With PET-OMat-S+D3(BJ) (machine-learned potential), we obtain for corundum-type In2O3 (No. 167) (under biaxial strain of +2% in the (0001) plane) an energy relative to the unstrained cell of 9.291 meV/atom and a mean in-plane stress, positive in tension of 5.614 GPa.
With r²SCAN, we obtain for cubic In (No. 221) (pressurized to 1 GPa) a density of states within about 0.4 eV of the Fermi level of 0.500 states/eV per atom.
Calculations on orthorhombic ordered Ga0.75Al0.25As (No. 25) (under biaxial strain of -2% in the (100) plane) with GFN1-xTB (tight binding) yield a volume of 22.8 Å³/atom.
Calculations on orthorhombic NbHf3O8 (No. 38) with PBE yield a longest distance from O to its first shell of neighbours of 2.081 Å.
Calculations on orthorhombic Bi4Mn2CdCa (No. 25) with MACE-MPA-0 (machine-learned potential) yield a volume of 27.4 Å³/atom.
With HSE06@PBE, we obtain for Rb2NaBiF6 (P4/mmm) a calculated smallest direct gap of 4.480 eV.
With PET-MAD-S 1.6 (machine-learned potential), we obtain for hexagonal HfC (No. 194) (NiAs-type starting geometry) a volume of 13.2 Å³/atom.
With LDA, we obtain for CdCl2-type NiCl2 (-3% biaxial strain in (0001), no Poisson relaxation) (remark: doubtful) a mean electron effective mass of 1.30 m_e.
With r2SCAN+rVV10, we obtain for cubic TiCl2 (No. 225) a largest spin moment on one atom of 1.671 μB.
Calculations on orthorhombic Nb5Hf3C2N6 (No. 38) (under biaxial strain of +2% in the (001) plane) with PBEsol yield a calculated band gap of 0.00 eV.
With MACE-MPA-0 (machine-learned potential), we obtain for tetragonal ordered Hf0.5Ti0.5O2 (No. 119) a volume of 13.0 Å³/atom.
With PBEsol, we obtain for trigonal ordered Si0.5Ge0.5 (No. 156) (under biaxial strain of +2.4% in the (0001) plane) a lowest optical phonon at the zone centre (negative if imaginary) of 63.52 cm⁻¹.
With PET-OMat-S+D3(BJ) (machine-learned potential), we obtain for Ag2HgI4 (I-4) a formation energy of -0.48 eV/atom.
Calculations on cubic BiFeV (No. 216) with AM05 yield a lowest optical phonon at the zone centre (negative if imaginary) of 194.1 cm⁻¹.
With MACE-MPA-0+D3(BJ) (machine-learned potential), we obtain for Y2ZnZrO6 (P21/c) a shear modulus (Hill average) of 74.11 GPa and a Young's modulus (Hill average) of 193.2 GPa.
Calculations on trigonal Ni3Pt2Ge2Si3 (No. 156) (pressurized to 3 GPa) with r²SCAN yield a density of states within about 0.2 eV of the Fermi level of 0.417 states/eV per atom.
With PET-OMat-S (machine-learned potential), we obtain for orthorhombic PbIn2P2 (No. 63) (uniaxial strain ∥ [100]: +1.6%) an energy relative to the unstrained cell of 1.513 meV/atom and a uniaxial stress, positive in tension of 1.172 GPa.
Calculations on tetragonal MnMoB2 (No. 109) with LAK yield a density of states within about 0.2 eV of the Fermi level of 0.323 states/eV per atom, a spin polarisation near the Fermi level of 9.01 % and a largest spin moment on one atom of 2.955 μB.
Calculations on tetragonal SnNbCa2O6 (No. 87) with r²SCAN yield a density of states within about 0.2 eV of the Fermi level of 0.613 states/eV per atom.
Calculations on orthorhombic TiSi (No. 65) (uniaxial strain ∥ [001]: -2%) with PBEsol yield a density of states within about 0.2 eV of the Fermi level of 0.592 states/eV per atom, a mean Fermi velocity of 4.580 10⁵ m/s, an energy relative to the unstrained cell of 2.944 meV/atom and a uniaxial stress, positive in tension of -3.479 GPa.
With PBE, we obtain for cubic perovskite TiSrO3 a calculated smallest direct gap of 2.175 eV. In the lab, TiSrO3 (Pm-3m) shows a smallest direct gap of 3.75 eV (cubic perovskite, Γ-Γ).
With RPBE+D3, we obtain for 8H-ZnS (No. 186) (under biaxial strain of -1% in the (10-10) plane) a hole mass (harmonic mean over directions) of 0.413 m_e. Measurements on unstrained ZnS (phase not stated) find a hole mass of 0.58 m_e (300 K, zincblende and wurtzite not distinguished).
With PBEsol, we obtain for trigonal AlGaInSb3 (No. 156) a formation energy of -0.08 eV/atom.
Calculations on trigonal Ga2NP (No. 156) (keeping the Ga2NAs lattice) with PBE+D3 yield a density of states within about 0.2 eV of the Fermi level of 0.099 states/eV per atom.
With r²SCAN, we obtain for orthorhombic Al5Ta3 (No. 47) a longest distance from Al to its first shell of neighbours of 2.993 Å.
With PBE, we obtain for tetragonal ordered PbCl0.4Br1.6 (No. 85) a mean electron effective mass of 0.96 m_e.
Calculations on orthorhombic TaLiO3 (No. 63) with PBE yield a formation energy of -2.63 eV/atom. Experimentally, TaLiO3 (hexagonal, R3c) has a formation enthalpy of -1419.2 kJ/mol (298 K).
With PBE, we obtain for Zr3SiO8 (Amm2) a calculated smallest direct gap of 3.484 eV.
Calculations on Mg2SSe (R3m) with LDA (remark: without LO-TO splitting) yield a highest zone-center phonon frequency of 350 cm-1.
Calculations on trigonal AlBN2 (No. 156) with WC yield a calculated smallest direct gap of 4.965 eV.
With PBEsol, we obtain for orthorhombic W2VCN2 (No. 38) a density of states within about 0.2 eV of the Fermi level of 0.341 states/eV per atom.
Calculations on orthorhombic Bi2Se3 (No. 62) with PET-OMAD-S+D3(BJ) (machine-learned potential) yield a volume of 25.8 Å³/atom. When it is measured, the volume is 28.11 Å³/atom (diffraction).